DFT results

According to rev-vdW-DF2, ZnPbSe2 in #187 (at 2 gigapascals) has a lattice constant a of 3.991 Å, a lattice constant c of 16.65 Å, a density of 6.226 g/cm³, a mean distance to the nearest neighbour of 2.548 Å, a shortest distance from Pb to its first shell of neighbours of 2.806 Å and a longest distance from Pb to its first shell of neighbours of 2.806 Å.
At the PBE+D3(BJ) level, tetragonal BiOI in #129 ((001) biaxial strain, ε = -0.8%) shows a lattice constant a of 3.969 Å, a lattice constant c of 9.192 Å, a density of 8.070 g/cm³, a mean distance to the nearest neighbour of 2.684 Å, a shortest distance from I to its first shell of neighbours of 3.359 Å and a longest distance from I to its first shell of neighbours of 4.347 Å. When unstrained BiOI (P4/nmm) is measured, a = 3.994, c = 9.155 Å (295 K, diffraction) and the density is 7.92 g/cm³.
At the PBEsol level, orthorhombic Ni2Si ((001) biaxial strain, ε = +1.5%) shows a lattice constant a of 4.989 Å, a lattice constant b of 3.756 Å, a lattice constant c of 6.917 Å, a density of 7.456 g/cm³, a mean distance to the nearest neighbour of 2.299 Å and a shortest distance from Si to its first shell of neighbours of 2.273 Å. When Ni2Si (Pnma) is measured, a = 5.001, b = 3.727, c = 7.054 Å (powder, Guinier X-ray diffraction, on the paper's own axes). When unstrained Ni2Si (Pnma) is measured, the density is 7.21 g/cm³ (290 K).
According to PBE, CuAu-ordered GaInP2 in #115 has a lattice constant a of 4.046 Å, a lattice constant c of 5.769 Å, a density of 4.334 g/cm³ and a mean distance to the nearest neighbour of 2.452 Å.
At the PBE+D3(BJ) level, Pt2Hf2SSe7 in #156 ((0001) biaxial strain, ε = -0.75%) shows a lattice constant a of 3.676 Å, a lattice constant c of 22.53 Å, a density of 8.386 g/cm³, a mean distance to the nearest neighbour of 2.564 Å, a shortest distance from Se to its first shell of neighbours of 2.504 Å and a longest distance from Se to its first shell of neighbours of 2.674 Å.
At the PBEsol level, ZrHfN2 in #38 shows a lattice constant a of 5.413 Å, a lattice constant b of 3.142 Å, a lattice constant c of 5.441 Å, a density of 10.69 g/cm³ and a mean distance to the nearest neighbour of 2.256 Å.
At the PBE+D3(BJ) level, beta-BiI ((001) biaxial strain, ε = +4.5%) shows a lattice constant a of 15.22 Å, a lattice constant b of 4.568 Å, a lattice constant c of 10.45 Å, a density of 6.678 g/cm³, a mean distance to the nearest neighbour of 3.117 Å and a shortest distance from Bi to its first shell of neighbours of 3.082 Å. Experiment gives BiI (C2/m) a = 14.251, b = 4.43, c = 19.976 Å (single crystal, 300 K, single-crystal X-ray diffraction, on the paper's own axes).
According to r²SCAN, B20 CoSi in #198 (at 12 gigapascals) has a lattice constant a of 4.320 Å, a density of 7.171 g/cm³, a mean distance to the nearest neighbour of 2.265 Å, a shortest distance from Si to its first shell of neighbours of 2.265 Å, a longest distance from Si to its first shell of neighbours of 2.672 Å and a change in volume of -4.277 %. In experiments on CoSi (FeSi type (B20), P213) at ambient pressure, a = 4.447 Å (X-ray diffraction). In experiments on CoSi (FeSi type, P213) at ambient pressure, the density is 6.571 g/cm³ (X-ray).
At the r²SCAN level, NiCuSe2 in #156 ((0001) biaxial strain, ε = -1%) shows a lattice constant a of 3.768 Å, a lattice constant c of 17.67 Å, a density of 6.423 g/cm³, a mean distance to the nearest neighbour of 2.329 Å, a shortest distance from Ni to its first shell of neighbours of 2.310 Å and a longest distance from Ni to its first shell of neighbours of 2.605 Å.
At the PBE+U level, MnYF6 in #132 shows a lattice constant a of 4.996 Å and a lattice constant c of 7.965 Å.
At the PBE level, ReK2F4Cl2 in #123 (at 3 gigapascals) shows a lattice constant a of 4.201 Å, a lattice constant c of 9.743 Å, a density of 3.972 g/cm³, a mean distance to the nearest neighbour of 2.440 Å, a shortest distance from Cl to its first shell of neighbours of 2.971 Å and a longest distance from Cl to its first shell of neighbours of 2.982 Å.
According to PBE, BaSrRu2O6 in Imm2 (+0.5% biaxial strain in the (001) plane) has a lattice constant a of 5.691 Å, a lattice constant b of 8.037 Å, a lattice constant c of 5.680 Å, a density of 6.687 g/cm³, a mean distance to the nearest neighbour of 2.135 Å and a shortest distance from Ba to its first shell of neighbours of 2.652 Å.
According to PBE, ZnMgO2 in #6 ((001) biaxial strain, ε = -2.25%) has a lattice constant a of 5.115 Å, a lattice constant b of 3.228 Å, a lattice constant c of 11.63 Å, a density of 4.208 g/cm³, a mean distance to the nearest neighbour of 1.978 Å and a shortest distance from Mg to its first shell of neighbours of 1.964 Å.
At the PBE level, Ru2Cu3NaS6 in #12 shows a lattice constant a of 6.369 Å, a lattice constant b of 11.02 Å, a lattice constant c of 7.296 Å, a density of 4.188 g/cm³, a mean distance to the nearest neighbour of 2.242 Å and a β of the conventional cell of 109.6 °.
At the PBEsol level, SnSi5C6 in #156 (at 15 gigapascals) shows a lattice constant a of 3.090 Å, a lattice constant c of 15.26 Å, a density of 4.359 g/cm³, a mean distance to the nearest neighbour of 1.861 Å, a shortest distance from C to its first shell of neighbours of 1.806 Å and a longest distance from C to its first shell of neighbours of 2.012 Å.
At the PBEsol level, Al3TiO6 in #146 shows a lattice constant a of 4.887 Å, a lattice constant c of 13.26 Å, a density of 4.083 g/cm³, a mean distance to the nearest neighbour of 1.886 Å, a shortest distance from O to its first shell of neighbours of 1.862 Å and a longest distance from O to its first shell of neighbours of 2.107 Å.
At the r²SCAN level, half-Heusler SnAuLu shows a lattice constant a of 6.610 Å, a density of 11.29 g/cm³ and a mean distance to the nearest neighbour of 2.862 Å. In the lab, it shows a = 6.565 Å (MgAgAs type).
At the PBEsol level, Ga2BAl3N6 in #157 ((0001) biaxial strain, ε = -2%) shows a lattice constant a of 5.171 Å, a lattice constant c of 4.947 Å, a density of 4.569 g/cm³, a mean distance to the nearest neighbour of 1.753 Å, a shortest distance from Ga to its first shell of neighbours of 1.933 Å and a longest distance from Ga to its first shell of neighbours of 1.949 Å.
At the PBEsol level, Ge3N4 in #220 (at 2 gigapascals) shows a lattice constant a of 6.784 Å, a density of 5.826 g/cm³, a mean distance to the nearest neighbour of 1.843 Å, a shortest distance from Ge to its first shell of neighbours of 1.843 Å, a longest distance from Ge to its first shell of neighbours of 1.843 Å and a change in volume of -1.026 %. When Ge3N4 (hexagonal) at ambient pressure is measured, the density is 5.25 g/cm³ (powder, 298 K).
At the PBEsol level, TiNbTa2N4 in #156 ((0001) biaxial strain, ε = +1%) shows a lattice constant a of 2.971 Å, a lattice constant c of 21.60 Å, a density of 11.24 g/cm³, a mean distance to the nearest neighbour of 2.174 Å, a shortest distance from Ti to its first shell of neighbours of 2.144 Å and a longest distance from Ti to its first shell of neighbours of 2.166 Å.
According to PBEsol, Ni5Ce in #191 (under a pressure of 12 GPa, starting symmetry P6/mmm) has a lattice constant a of 4.709 Å, a lattice constant c of 3.865 Å, a density of 9.702 g/cm³, a mean distance to the nearest neighbour of 2.418 Å and a shortest distance from Ni to another atom of 2.354 Å. Measurements on Ni5Ce (CaCu5 type, P6/mmm) at ambient pressure find a = 4.878, c = 4.006 Å and a density of 8.75 g/cm³ (X-ray density from lattice constants).
At the PBEsol level, Si2GeN4 in #11 (-2% [010] uniaxial strain) shows a lattice constant a of 7.774 Å, a lattice constant b of 2.906 Å, a lattice constant c of 7.806 Å, a density of 4.007 g/cm³, a mean distance to the nearest neighbour of 1.744 Å and a shortest distance from Ge to its first shell of neighbours of 1.806 Å.
At the PBE+D3(BJ) level, GaBNP in #187 shows a lattice constant a of 3.202 Å, a lattice constant c of 6.682 Å, a density of 3.514 g/cm³ and a mean distance to the nearest neighbour of 1.848 Å.
At the PBE level, Ta3Mn3Sb2 in Pmm2 (-1.2% biaxial strain in the (010) plane) shows a lattice constant a of 5.015 Å, a lattice constant b of 5.248 Å, a lattice constant c of 4.984 Å, a density of 12.04 g/cm³, a mean distance to the nearest neighbour of 2.582 Å and a shortest distance from Sb to its first shell of neighbours of 2.738 Å.
According to PBE+D3(BJ), ZrHfS4 in #164 (at 4 gigapascals) has a lattice constant a of 3.555 Å, a lattice constant c of 10.93 Å, a density of 5.522 g/cm³, a mean distance to the nearest neighbour of 2.524 Å, a shortest distance from S to its first shell of neighbours of 2.517 Å and a longest distance from S to its first shell of neighbours of 2.531 Å.
At the PBEsol level, L11 CuPt in #166 (at 9 gigapascals) shows a lattice constant a of 2.666 Å, a lattice constant c of 12.60 Å, a density of 16.61 g/cm³, a mean distance to the nearest neighbour of 2.604 Å, a shortest distance from Pt to its first shell of neighbours of 2.604 Å and a longest distance from Pt to its first shell of neighbours of 2.666 Å. In the lab, CuPt (L1_1 (rhombohedral, ordered), R-3m) at ambient pressure shows a = 2.7, c = 12.9 Å. In the lab, CuPt (rhombohedral mineral, R-3m) at ambient pressure shows a density of 15.63 g/cm³ (calculated from X-ray cell).
According to LDA, CuCo2GaO4 in C2/m (+2.4% biaxial strain in the (100) plane) has a lattice constant a of 11.54 Å, a lattice constant b of 2.839 Å, a lattice constant c of 4.936 Å, a density of 6.528 g/cm³, a mean distance to the nearest neighbour of 1.889 Å and a shortest distance from Co to its first shell of neighbours of 1.873 Å.
At the r²SCAN level, Cs6O2ICl in #187 shows a lattice constant a of 7.938 Å, a lattice constant c of 7.160 Å, a density of 4.215 g/cm³ and a mean distance to the nearest neighbour of 3.049 Å.
According to r²SCAN, GeSiO4 in #51 has a lattice constant a of 5.390 Å, a lattice constant b of 5.416 Å, a lattice constant c of 7.704 Å, a density of 2.432 g/cm³ and a mean distance to the nearest neighbour of 1.640 Å.
According to PBEsol, TaAlLiP3 in #40 has a lattice constant a of 5.019 Å, a lattice constant b of 7.123 Å, a lattice constant c of 12.96 Å, a density of 4.411 g/cm³, a mean distance to the nearest neighbour of 2.386 Å and a shortest distance from Li to its first shell of neighbours of 2.495 Å.
At the PBE+D3(BJ) level, Hf3S3Te2Se in #157 (+2% [11-20] uniaxial strain) shows a lattice constant a of 6.448 Å, a lattice constant c of 6.157 Å, a density of 7.152 g/cm³, a mean distance to the nearest neighbour of 2.623 Å, a shortest distance from S to its first shell of neighbours of 2.531 Å and a longest distance from S to its first shell of neighbours of 2.555 Å.
At the PBEsol level, CoRuNb in #74 shows a lattice constant a of 4.790 Å, a lattice constant b of 4.981 Å, a lattice constant c of 6.899 Å, a density of 10.21 g/cm³, a mean distance to the nearest neighbour of 2.554 Å and a shortest distance from Co to its first shell of neighbours of 2.395 Å.